Formula; Space group; Case; Functional; Remark; Result; expt.
LuPd4; I4/m; -; PET-OMAD-S (machine-learned potential); -; formation energy per atom -0.55 eV atom⁻¹; -
Ca3HgZn3; Imm2; -; PET-OMAD-S (machine-learned potential); -; formation energy per atom -0.30 eV atom⁻¹; -
FeSc2Ta; Imm2; -; r²SCAN; -; atomic volume 18.1 Å³ per atom; -
AlCu3; P63/mmc; -; r²SCAN; -; atomic volume 12.1 Å³ per atom; -
CdMg2Ti; P4/mmm; -; r²SCAN; -; "density ρ 4.433 g/cc; average nearest-neighbor distance ⟨dNN⟩ 2.985 angstrom; cell length a 4.222 angstrom; c-axis length 4.390 angstrom; average Cd-site bond length (12 nearest neighbors) 3.025 angstrom"; -
B2 FeRh; -; -; PBEsol+DMFT; -; "maximum dynamically screened moment of a d shell in the paramagnetic state 2.815 μ_B; largest instantaneous d-shell magnetic moment 2.979 μ_B"; -
NiPdSi4Ti2; Pm; -; PET-OMat-S (machine-learned potential); -; atomic volume 13.8 Å³ per atom; -
Nb2O6Sr; P-31m; -0.8% biaxial strain in the (0001) plane; DD-r²SCANH; -; calculated E_gap 6.32 eV; unstrained Nb2O6Sr (P21/c): band gap = 4.18 eV (powder, UV-vis diffuse reflectance absorption edge)
AgSi2Zr; P4/nmm; -; LAK; doubtful: it includes the strain energy of another functional's geometry; formation energy per atom -0.19 eV atom⁻¹; -
AgCo3Al4; P4/mmm; -; WC; -; density of states within about 0.2 eV of the Fermi energy 0.487 states/eV per atom; -
PtY2Zn; P4/mmm; -; r²SCAN; -; "elastic stiffness constant C13 58.25 GPa; elastic stiffness constant C33 116.9 GPa; elastic stiffness constant C44 39.73 GPa; isotropic Poisson ratio (VRH) 0.299; longitudinal sound velocity vl (polycrystalline) 4.057 km s⁻¹; polycrystalline transverse sound velocity 2.170 km s⁻¹"; -
CoCu7; P-6m2; on the lattice of AgCu7; r²SCAN; -; "density of states within about 0.2 eV of the Fermi energy 0.520 states/eV per atom; spin polarisation in the vicinity of the Fermi level -40.73 %; largest single-site spin moment (m_max) 1.978 μ_B"; -
Fe15Mn; Pm-3m; -; r²SCAN; doubtful; formation energy per atom 0.03 eV atom⁻¹; -
SrMgSi; Pnma; -; HSE; -; calculated minimum direct energy gap 0.400 eV; -
BCo2; I4/mcm; -1% uniaxial strain along [110]; HSE12s; doubtful: the cell isn't fully relaxed; calculated E_gap 0.00 eV; unstrained BCo2 (I4/mcm): band gap = 0 eV (a metal, no gap)
cubic perovskite CsCdF3; Pm-3m; -; MS-B86bl; -; "threshold energy for strong absorption (10 per micrometer) 5.671 eV; R(589 nm) 5.237 %; index of refraction at 589 nm 1.593; imaginary refractive index (589 nm) 0.000; index of refraction at 193 nm 1.839; imaginary refractive index (193 nm) 0.422"; -
B4Rh2Ta; Immm; on the lattice of TaCo2B4; SevenNet-0 (machine-learned potential); -; "arithmetic mean of the Voigt and Reuss shear moduli 78.63 GPa; E_Hill 223.4 GPa; isotropic Poisson ratio (VRH) 0.421; longitudinal sound velocity vl (polycrystalline) 6.973 km s⁻¹; polycrystalline transverse sound velocity 2.579 km s⁻¹; Debye temperature from elastic constants 425.0 K"; -
rutile SnO2; P42/mnm; +3% biaxial strain in the (100) plane; AM05; -; atomic volume 12.5 Å³ per atom; unstrained SnO2 (P42/mnm): volume = 11.92 Å³/atom (diffraction)
Cu2GeHgSeTe3; Cm; +1.2% biaxial strain in the (001) plane; HSE; doubtful; calculated E_gap 0.28 eV; -
GeMnSe4; C2/m; spins ferromagnetic; TASK; -; net magnetization 0.47 μ_B/atom; -
Te2Se; P63mc; +1.5% uniaxial strain along [0001]; rev-vdW-DF2; -; calculated E_gap 0.33 eV; -
Cu3Mo2; P4/nmm; -; PET-OMat-S (machine-learned potential); -; formation energy per atom 0.18 eV atom⁻¹; -
TiTaNi2Al4; Pmm2; -; GGA-PBEsol; without LO-TO splitting; maximum zone-center phonon frequency (no LO-TO splitting) 378 cm-1; -
Al2C2NbZr3; P3m1; -; HSE12; -; atomic volume 16.4 Å³ per atom; -
AlFeLa2O6; C2/m; -; MACE-MPA-0 (machine-learned potential); -; bulk elastic modulus 162 GPa; -
Al5Ni2Rh; Imm2; -; SevenNet-l3i5 (machine-learned potential); without LO-TO splitting; maximum zone-center phonon frequency (no LO-TO splitting) 416 cm-1; -
O6SnTa2; C2/c; -4.5% biaxial strain in the (010) plane, other dimensions held; PET-OMAD-S (machine-learned potential); -; "strain energy 44.51 meV per atom; average in-plane stress (σxx + σyy)/2 (tensile > 0) -13.33 GPa"; -
Ni3Bi2Te2; C2/m; -; GGA-PBEsol; -; atomic volume 20.2 Å³ per atom; -
InS6Y3; Cmc21; -2.25% uniaxial strain along [100]; SevenNet-0 (machine-learned potential); -; atomic volume 23.7 Å³ per atom; -
AgAl4Ni3; P-4m2; +0.8% uniaxial strain along [001]; CHGNet 0.3.0 (machine-learned potential); -; atomic volume 13.4 Å³ per atom; -
BaLi2Nb2O7; I4/mmm; -; r²SCAN; -; atomic volume 12.0 Å³ per atom; -
Sn3Ta2Te10; P-3m1; +2% biaxial strain in the (0001) plane; rev-vdW-DF2; -; atomic volume 30.3 Å³ per atom; -